First-principles data

## Ge2Sn (C2/m), (100)-oriented surface, 9.0 Å film, hydrogen-capped
r²SCAN results
CBM depth below vacuum: 4.1 eV

## AsIn6P5 (Pm)
SCAN+rVV10 results
calculated largest energy gap near the Fermi level: 0.687 eV
calculated HOMO-LUMO energy gap ΔEHL: 0.687 eV

## CaSe2O5 (calcium diselenite) (C2/c)
r²SCAN results
V/N: 16 A^3/atom
experimental value: CaSe2O5 (Pbca): volume = 14.98 Å³/atom (diffraction)

## AlLaYZn (F-43m)
r2SCAN+SOC results
N(E) within ~0.4 eV of EF: 0.684 states/eV per atom